{"formula": "CrVMoO7", "sg": "P-1", "case": "Ti substituting for Cr, 1 in 4", "xc": "HSE12s", "calculated largest eigenvalue gap in the neighborhood of the Fermi level [eV]": 2.700, "calculated highest occupied to lowest unoccupied eigenvalue gap [eV]": 2.700, "net μ_spin per cell [μB]": 10, "maximum local spin moment [μB]": 2.600}
{"formula": "rutile GeO2", "sg": "P42/mnm", "case": "Pb substituting for Ge, 12.5% Pb", "experiment": "undoped GeO2 (rutile, P42/mnm): band gap = 4.68 eV (10 K, optical absorption)", "xc": "HSE", "calculated largest eigenvalue gap in the neighborhood of the Fermi level [eV]": 3.026, "calculated highest occupied to lowest unoccupied eigenvalue gap [eV]": 3.026}
{"formula": "wolframite-type indium niobate", "case": "Cr_In, 1 out of 4", "xc": "HSE", "calculated largest eigenvalue gap in the neighborhood of the Fermi level [eV]": 4.171, "calculated highest occupied to lowest unoccupied eigenvalue gap [eV]": 4.171, "net μ_spin per cell [μB]": 3, "maximum local spin moment [μB]": 2.643}
{"formula": "Ag2HgSnS4", "sg": "Pmn21", "case": "V substituting for Sn, 1 in 4", "experiment": "undoped Ag2HgSnS4 (wurtzite-stannite, Pmn21): band gap = 1.32 eV", "xc": "HSE", "calculated largest eigenvalue gap in the neighborhood of the Fermi level [eV]": 1.392, "calculated highest occupied to lowest unoccupied eigenvalue gap [eV]": 1.392, "net μ_spin per cell [μB]": 1, "maximum local spin moment [μB]": 1.039}
{"formula": "ordered Ga0.625Al0.375Se0.5S0.5", "sg": "P3m1", "xc": "r²SCAN0", "calculated largest eigenvalue gap in the neighborhood of the Fermi level [eV]": 2.513, "calculated highest occupied to lowest unoccupied eigenvalue gap [eV]": 2.513}
{"formula": "Ga6P5As", "sg": "P2", "case": "As_P^× (site 2 of 3), 24-site supercell", "xc": "SCAN", "calculated largest eigenvalue gap in the neighborhood of the Fermi level [eV]": 1.725, "calculated highest occupied to lowest unoccupied eigenvalue gap [eV]": 1.725}
{"formula": "magnesium metasilicate post-perovskite", "case": "Bi_Si, 25% Bi doping", "experiment": "undoped MgSiO3 (enstatite, Pbca): band gap = 8.8 eV (300 K, normal-incidence specular reflectance)", "xc": "GW (G0W0 from r²SCAN)", "calculated largest eigenvalue gap in the neighborhood of the Fermi level [eV]": 2.847, "calculated highest occupied to lowest unoccupied eigenvalue gap [eV]": 2.583}
{"formula": "B4 magnesium selenide", "case": "Bi_Se, 1 out of 36", "experiment": "undoped MgSe (zinc blende, F-43m): band gap = 4.05 eV (300 K)", "xc": "HSE06+SOC", "calculated largest eigenvalue gap in the neighborhood of the Fermi level [eV]": 1.120, "net μ_spin per cell [μB]": 1.002, "maximum local spin moment [μB]": 0.316, "largest orbital moment magnitude on any atom [μB]": 0.311}
{"formula": "Rb2PdF3Cl", "sg": "Amm2", "case": "Pd_i^×, 28-site supercell", "xc": "HSE", "remark": "doubtful", "calculated largest eigenvalue gap in the neighborhood of the Fermi level [eV]": 1.832}
{"formula": "ordered Si3.5Ge1.5C2", "sg": "R3", "xc": "HSE", "calculated largest eigenvalue gap in the neighborhood of the Fermi level [eV]": 1.225, "calculated highest occupied to lowest unoccupied eigenvalue gap [eV]": 1.225}
{"formula": "ordered Ge0.75Si0.25", "sg": "P21/m", "xc": "r²SCAN+SOC", "calculated largest eigenvalue gap in the neighborhood of the Fermi level [eV]": 0.378, "calculated highest occupied to lowest unoccupied eigenvalue gap [eV]": 0.378}
{"formula": "hafnium germanate", "sg": "C2/c", "case": "Ta_Hf, 1 out of 4", "xc": "DD-PBE0", "calculated largest eigenvalue gap in the neighborhood of the Fermi level [eV]": 3.662, "calculated highest occupied to lowest unoccupied eigenvalue gap [eV]": 2.523, "net μ_spin per cell [μB]": 1, "maximum local spin moment [μB]": 0.765}
{"formula": "Bi2Si3O9", "sg": "P63/m", "case": "Sr substituting for Bi, 1 in 4", "xc": "GGA-PBEsol", "calculated largest eigenvalue gap in the neighborhood of the Fermi level [eV]": 3.389, "calculated highest occupied to lowest unoccupied eigenvalue gap [eV]": 0.000}
{"formula": "CaSb2F12", "sg": "C2", "case": "V_F^× (site 1 of 6), 45-site supercell", "xc": "HSE06+D3(BJ)", "calculated largest eigenvalue gap in the neighborhood of the Fermi level [eV]": 2.915, "calculated highest occupied to lowest unoccupied eigenvalue gap [eV]": 2.138, "net μ_spin per cell [μB]": 1, "maximum local spin moment [μB]": 0.152}
{"formula": "4H-zinc sulphide", "sg": "P63mc", "case": "Sn_Zn (site 1 of 2), 6.25% Sn doping", "experiment": "undoped ZnS (4H, P63mc): band gap = 3.85 eV", "xc": "HISS", "calculated largest eigenvalue gap in the neighborhood of the Fermi level [eV]": 2.001, "calculated highest occupied to lowest unoccupied eigenvalue gap [eV]": 2.001}
{"formula": "ordered Ga0.4Al0.6P0.2As0.8", "sg": "R3m", "xc": "GW (G0W0 from r²SCAN)", "calculated largest eigenvalue gap in the neighborhood of the Fermi level [eV]": 2.079, "calculated highest occupied to lowest unoccupied eigenvalue gap [eV]": 2.079}
{"formula": "Sr2AsI", "sg": "R-3m", "xc": "r²SCANh", "calculated largest eigenvalue gap in the neighborhood of the Fermi level [eV]": 2.316, "calculated highest occupied to lowest unoccupied eigenvalue gap [eV]": 2.316}
{"formula": "ordered Cd0.75Zn0.25Se0.75Te0.25", "sg": "Pmm2", "case": "V_Zn^×, 32-site supercell", "xc": "GGA-PBEsol", "calculated largest eigenvalue gap in the neighborhood of the Fermi level [eV]": 0.598, "calculated highest occupied to lowest unoccupied eigenvalue gap [eV]": 0.000}
{"formula": "zirconium germanate", "sg": "I41/a", "case": "vanadium replacing Ge, 1 out of 8", "xc": "GGA-PBEsol", "calculated largest eigenvalue gap in the neighborhood of the Fermi level [eV]": 2.403, "calculated highest occupied to lowest unoccupied eigenvalue gap [eV]": 0.157}
{"formula": "wolframite-type magnesium tungstate", "case": "Bi_Mg, 1 out of 4", "experiment": "MgWO4 (P2/c): optical gap = 4.17 eV (at an unstated temperature, by ultraviolet–visible spectroscopy, on a sample made by solid-state reaction)", "xc": "optB88-vdW", "calculated largest eigenvalue gap in the neighborhood of the Fermi level [eV]": 2.399, "calculated highest occupied to lowest unoccupied eigenvalue gap [eV]": 0.032}
{"formula": "LiCuIn2S4", "sg": "I-4", "case": "V_Li^×, 40-site supercell", "xc": "HSE", "calculated largest eigenvalue gap in the neighborhood of the Fermi level [eV]": 2.017, "calculated highest occupied to lowest unoccupied eigenvalue gap [eV]": 0.000}
{"formula": "ordered Sc0.5Al0.5N", "sg": "Pm", "case": "V_N^× (site 1 of 8), 32-site supercell", "xc": "r²SCAN+D3(BJ)", "calculated largest eigenvalue gap in the neighborhood of the Fermi level [eV]": 1.565, "calculated highest occupied to lowest unoccupied eigenvalue gap [eV]": 0.000}
{"formula": "BaTiO3", "sg": "Pm", "experiment": "BaTiO3 (P4mm): band gap = 3.1 eV (powder, diffuse reflectance)", "xc": "r²SCANh", "calculated largest eigenvalue gap in the neighborhood of the Fermi level [eV]": 3.095, "calculated highest occupied to lowest unoccupied eigenvalue gap [eV]": 3.095}
{"formula": "ordered Cd0.5Zn0.5Se0.5Te0.5", "sg": "Cc", "case": "Hg_Zn, 1 out of 8", "xc": "DFT-LDA", "calculated largest eigenvalue gap in the neighborhood of the Fermi level [eV]": 0.451, "calculated highest occupied to lowest unoccupied eigenvalue gap [eV]": 0.451}
{"formula": "ordered SnS0.75Se1.25", "sg": "P3m1", "case": "I_Se (site 2 of 5), 1 out of 15", "xc": "rev-vdW-DF2", "remark": "doubtful", "calculated largest eigenvalue gap in the neighborhood of the Fermi level [eV]": 0.296}
{"formula": "HgGa4Sb4Te", "sg": "R3m", "xc": "HISS+SOC", "calculated largest eigenvalue gap in the neighborhood of the Fermi level [eV]": 0.518, "calculated highest occupied to lowest unoccupied eigenvalue gap [eV]": 0.518}
{"formula": "K2P3", "sg": "Fmmm", "case": "As substituting for P (8-fold site), 3.33% As", "xc": "HSE", "calculated largest eigenvalue gap in the neighborhood of the Fermi level [eV]": 1.310, "calculated highest occupied to lowest unoccupied eigenvalue gap [eV]": 1.310}
{"formula": "anti-K2NiF4-type K4OBr2", "case": "S_Br, 1 out of 10", "xc": "r²SCANh", "remark": "doubtful: a hybrid seldom loses a moment, so this one has probably kept a false state from its start", "calculated largest eigenvalue gap in the neighborhood of the Fermi level [eV]": 2.449, "calculated highest occupied to lowest unoccupied eigenvalue gap [eV]": 0.000, "net μ_spin per cell [μB]": 0.000, "maximum local spin moment [μB]": 0.187}
{"formula": "GaAl2P3", "sg": "P63mc", "case": "V_P^× (next to 3 Al and 1 Ga), 36-site supercell", "xc": "r²SCAN", "calculated largest eigenvalue gap in the neighborhood of the Fermi level [eV]": 1.068, "calculated highest occupied to lowest unoccupied eigenvalue gap [eV]": 0.000}
{"formula": "6H-silicon carbide", "sg": "P63mc", "case": "Re_Si (site 2 of 3), 1 out of 24", "experiment": "undoped SiC (6H, P63mc): band gap = 2.9 eV", "xc": "TASK", "calculated largest eigenvalue gap in the neighborhood of the Fermi level [eV]": 1.596, "calculated highest occupied to lowest unoccupied eigenvalue gap [eV]": 0.000}
{"formula": "PbZn3S4", "sg": "P-43m", "xc": "PBEsol+U", "calculated largest eigenvalue gap in the neighborhood of the Fermi level [eV]": 0.666, "calculated highest occupied to lowest unoccupied eigenvalue gap [eV]": 0.666}
{"formula": "Zn3SSeTe", "sg": "Imm2", "case": "I_Se, 1 out of 5", "xc": "HSE", "calculated largest eigenvalue gap in the neighborhood of the Fermi level [eV]": 1.966, "calculated highest occupied to lowest unoccupied eigenvalue gap [eV]": 0.000}